First-principles data

double perovskite Ba2MnMoO6 by DFT (PBEsol) => net magnetic moment 0.34 μB per atom
CdCu3S3Se (Pmm2) by HSE06 hybrid DFT => calculated band gap 0.00 eV
Ag2SnSbS4 (P2/m) by DFT (PBEsol) => calculated band gap 0.00 eV
C6H4BrNO (P21/c), at 2 GPa by r²SCAN+D3(BJ)-ATM => mean electron effective mass 3.78 electron masses
Sr3LaRuZnO8 (Amm2), +0.8% biaxial strain in the (100) plane by PBEsol+DMFT => largest lasting moment of a d shell in the paramagnet 2.345 μB, largest instantaneous moment of a d shell 2.665 μB
PdPt3GeSi3 (R3m) by r²SCAN-L => volume 15.4 Å³ per atom
Ba3ZrTi2O9 (Pmm2) by DFT-LDA => mean electron effective mass 0.67 electron masses
α-metallic uranium by MACE-MPA-0 (machine-learned potential) => bulk modulus 235 GPa [observed: bulk modulus 105 GPa (polycrystal, 298 K, α-rolled at 600 C)]
CdSnSTe (P2/m) by r2SCAN meta-GGA => mean distance from the Cd site to its 6 nearest neighbours 2.966 Å
CoNiAl2 (Amm2) by RPA@r²SCAN (remark: doubtful: it includes the strain energy of another functional's geometry) => formation energy -0.30 eV per atom
shandite Co3Sn2S2 by DFT (PBEsol) => net magnetic moment 0.13 μB per atom [observed: saturation moment per atom 0.1314 μB (single crystal, magnetisation)]
Ga5H9 (I4mm) by rev-vdW-DF2 (remark: doubtful) => lattice constant a 8.673 Å, lattice constant c 6.110 Å
Zr3TiSe (Pm-3m) by MACE-MPA-0 (machine-learned potential) => lowest optical phonon at the zone centre (negative if imaginary) -94.71 cm⁻¹
AgBC4PN3 (R3m), +2.4% uniaxial strain along [11-20] by r²SCAN+D3(BJ) (remark: doubtful) => mean electron effective mass 3.29 electron masses
alpha-oxygen (O) by rVV10 => mean electron effective mass 2.38 electron masses
NiAg2Cu4 (R3m) by OFR2 (remark: doubtful: it includes the strain energy of another functional's geometry) => formation energy 0.13 eV per atom
Mn4P3 (C2/m) by SOGGA => density of states within about 0.4 eV of the Fermi level 0.835 states/eV per atom, spin polarisation near the Fermi level -9.81 %, largest spin moment on one atom 2.692 μB
MgCd3O4 (Cmmm), Immm order by r2SCAN meta-GGA => formation energy -1.62 eV per atom
V5MnFe4 (P4/mmm) by r2SCAN meta-GGA (remark: doubtful) => volume 12.9 Å³ per atom
VRe2 (Fd-3m) by WC => formation energy 0.23 eV per atom
Cr2Hf2C3 (R3m), +2% biaxial strain in the (10-10) plane by PET-OMat-S (machine-learned potential) => energy relative to the unstrained cell 9.898 meV/atom, mean in-plane stress, positive in tension 6.346 GPa
SrAuAl2Ge (I4mm), on the lattice of SrAuIn2Ge by BEEF-vdW => density of states within about 0.2 eV of the Fermi level 0.346 states/eV per atom
Ni5Al6 (Immm), +1% biaxial strain in the (001) plane by PET-OMat-S (machine-learned potential) => volume 13.0 Å³ per atom
HgSbSe2I (C2/m) by DFT (PBEsol) (remark: doubtful) => mean electron effective mass 0.81 electron masses